elpasolite F6NaRb2Y by PBEsol ΔSCF, scaled to measurement → energy of Ce³⁺'s lowest 4f-5d absorption 4.06 eV, energy of Ce³⁺'s 5d-4f emission 3.22 eV
BaCa4S5 (space group C2/m, No. 12), site: Ba by PBEsol ΔSCF, scaled to measurement → energy of Ce³⁺'s lowest 4f-5d absorption 2.79 eV, energy of Ce³⁺'s 5d-4f emission 2.54 eV